Simulation summary

Q: What does r²SCAN give for TiMo$_{3}$ [Immm]?
A: The bulk modulus B is 226 GPa.

Task: estimate the GGA-PBEsol result for a VW$_{3}$(110) slab [Fm$\bar{3}$m] (d$_{slab}$ = 8.8 Å) (remark: doubtful).
Answer: mean density of states in a window of roughly ±0.2 eV centred on E$_{F}$ 0.710 states/eV per atom

Task: estimate the r2SCAN+D3(BJ)-ATM result for the (100) surface of La3Cu2Sn2 [Immm] (4.4 Å film).
Answer: E$_{vac}$ − E$_{F}$ 2.9 eV

Task: estimate the r²SCAN result for a Cs$_{2}$CuAuCl$_{2}$Br$_{4}$(100) slab [I4/mmm] (d$_{slab}$ = 11.2 Å).
Answer: calculated E$_{g}$ 0.5 eV

Task: estimate the SCAN result for Si substituting for C in Cr23C6 [Fm-3m] (1 in 6).
Answer: mean density of states in a window of roughly ±0.4 eV centred on E$_{F}$ 0.823 states/eV per atom

Task: estimate the r²SCAN result for the S$_\text{Cl}$ defect in Na$_{3}$CrCl$_{6}$ [P$\bar{3}$1c] (1 out of 24) (remark: doubtful).
Answer: total magnetization of the cell 11 μ_B and maximum site-projected spin moment 2.833 μ_B

Q: What does r²SCAN give for the (010) surface of In2MnNiO6 [P21/c] (8.0 Å film)?
A: The surface formation energy is 1.6 J/m2.

Q: What does rVV10 give for the neutral O$_\text{i}$ defect in Ge$_{3}$Sb$_{2}$Se$_{3}$Te$_{3}$ [P1] (33-atom supercell)?
A: The mean density of states in a window of roughly ±0.4 eV centred on E$_{F}$ is 0.289 states/eV per atom.

Task: estimate the WC result for a Mg$_{2}$Au$_{9}$(001) slab [C2/m] (d$_{slab}$ = 6.2 Å) (remark: doubtful: it includes the strain energy of another functional's geometry).
Answer: surface formation energy 1.6 J/m2

Task: estimate the r²SCAN result for a neutral Au vacancy (site 1 of 4) in Pd2Au8Al [P-1] (33-atom cell).
Answer: mean density of states in a window of roughly ±0.4 eV centred on E$_{F}$ 0.347 states/eV per atom

Q: What does GGA-PBEsol give for a CaCo$_{4}$In$_{6}$(100) slab [I$\bar{4}$2m] (d$_{slab}$ = 9.9 Å)?
A: The net magnetic moment μ is 0.3 μ_B/atom.

Q: What does r²SCAN give for the Zr$_\text{Y}$ defect in Y$_{2}$BiO$_{2}$ [I4/mmm] (1 out of 10)?
A: The mean density of states in a window of roughly ±0.4 eV centred on E$_{F}$ is 0.125 states/eV per atom.

Q: What does r²SCAN give for the As$_\text{C}$ defect in a sheet of CoC$_{4}$N$_{2}$H$_{4}$Cl$_{2}$ (1 out of 8) (remark: doubtful: the run may have ended in a false, metastable or unconverged electronic or spin state)?
A: The total magnetization of the cell is 1 μ_B and the maximum site-projected spin moment is 0.985 μ_B.

Task: estimate the r²SCAN result for the Pb$_\text{Ge}$ defect (site 2 of 2) in SrCaRh$_{2}$Ge$_{2}$ [P4mm] (25% Pb substitution) (remark: doubtful).
Answer: lattice constant c 7.287 Å

Task: estimate the GGA-PBEsol result for a thin (001)-oriented layer of MnNi$_{2}$ (film thickness ~11 Å, {100}-oriented with respect to the parent cubic axes).
Answer: mean density of states in a window of roughly ±0.2 eV centred on E$_{F}$ 1.028 states/eV per atom, spin polarization near the Fermi level 35.10 % and maximum site-projected spin moment 3.668 μ_B

Task: estimate the r²SCAN result for the Te$_\text{As}$ defect in ordered In$_{0.75}$Al$_{0.25}$As [I$\bar{4}$2m] (1 out of 16).
Answer: substitution energy E$_{sub}$ 0.9 eV

Q: What does HSE give for Mn substituting for Co in SrVCoP2 [I-4m2] (1 in 5) (remark: doubtful)?
A: The substitution energy E$_{sub}$ is -0.1 eV.

Q: What does MACE-MPA-0 (machine-learned potential) give for a neutral H interstitial in Ca2Mg5Y [I4/mmm] (32-atom cell, from the pure elements)?
A: The formation energy is -0.6 eV.

Task: estimate the GGA-PBEsol result for a CaZnGe(10$\bar{1}$0) slab [P$\bar{6}$2m] (d$_{slab}$ = 6.0 Å).
Answer: surface formation energy 1.2 J/m2

Task: estimate the rVV10 result for Fe substituting for Ta (14-fold site) in Ta2Se [P4/nmm] (1 in 16).
Answer: mean density of states in a window of roughly ±0.4 eV centred on E$_{F}$ 0.660 states/eV per atom, spin polarization near the Fermi level 1.66 %, total magnetization of the cell 2.439 μ_B and maximum site-projected spin moment 2.094 μ_B

Q: What does GGA-PBEsol give for Co$_{6}$BSiGe [P$\bar{6}$]?
A: The mean density of states in a window of roughly ±0.4 eV centred on E$_{F}$ is 1.114 states/eV per atom, the spin polarization near the Fermi level is -44.15 %, the maximum site-projected spin moment is 0.943 μ_B, the E$_{MAE}$ (easy axis > 0) is 0.012 meV per atom, the K$_{u}$ is 0.188 MJ/m³ and the orbital part of the moment on the most strongly magnetic element is 0.034 μ_B.

Task: estimate the SevenNet-0 (machine-learned potential) result for a Mg$_{5}$Pt$_{6}$Al(001) slab [Immm] (d$_{slab}$ = 18.7 Å).
Answer: surface formation energy 1.2 J/m2

Q: What does GGA-PBEsol give for a (110) film of Mg2Sc2MnS6 (about 10 Å thick (on the ordered crystal's own axes))?
A: The electron affinity is 4.1 eV.

Task: estimate the HSE result for BaCuCrAs2 [I-4m2] (remark: doubtful: it includes the strain energy of another functional's geometry).
Answer: ΔE$_{f}$ -0.7 eV per atom

Task: estimate the GGA-PBEsol result for the neutral Va$_\text{Ti}$ defect (6-fold site) in BaTi$_{2}$AlO$_{6}$ [Cm] (30-atom supercell) (remark: doubtful: the cell, or its vacuum, may be too small for this result).
Answer: maximum site-projected spin moment 0.423 μ_B

Task: estimate the r2SCAN+SOC result for a LaPd$_{8}$In$_{2}$(010) slab [P$\bar{1}$] (d$_{slab}$ = 18.5 Å) (remark: doubtful: it includes the strain energy of another functional's geometry).
Answer: surface formation energy 1.3 J/m2

Task: estimate the GGA-PBEsol result for the neutral Va$_\text{Ru}$ defect in LiSc$_{2}$RuO$_{6}$ [P2$_{1}$/c] (40-atom supercell) (remark: not the ground state).
Answer: total magnetization of the cell 4 μ_B and maximum site-projected spin moment 0.973 μ_B

Q: What does r²SCAN give for the neutral Va$_\text{Pd}$ defect (site 2 of 5) in MoPd$_{12}$Au$_{3}$ [P4/mmm] (32-atom supercell)?
A: The mean radial displacement of the defect's first coordination shell (positive outward) is -0.027 Å and the maximum atomic displacement in the host lattice is 0.043 Å.

Q: What does r2SCAN+rVV10 give for the As$_\text{Zn}$ defect in ZnO$_{2}$ [Pa$\bar{3}$] (1 out of 16)?
A: The calculated largest spacing between adjacent energy levels near the Fermi level is 1.839 eV and the calculated gap between the highest occupied and lowest unoccupied levels is 0.000 eV.
As measured, ZnO2 (Pa-3) has a band gap of 4.6 eV (nanostructure, optical absorption).

Q: What does optB86b-vdW give for RhAg$_{2}$In [P4/mmm]?
A: The mean density of states in a window of roughly ±0.4 eV centred on E$_{F}$ is 0.289 states/eV per atom.

Q: What does HSE give for an In$_{3}$AsSSe$_{2}$(100) slab [Pmn2$_{1}$] (d$_{slab}$ = 6.2 Å)?
A: The mean NN distance is 2.495 Å, the film thickness measured between the outermost atomic centers is 6.867 Å and the minimum atomic pair distance r$_{min}$ is 2.379 Å.

Task: estimate the vdW-DF-cx result for a sheet of FeWO4Cl [P4/nmm] (1 layer) (remark: not the ground state).
Answer: CBM effective mass 1.33 m_e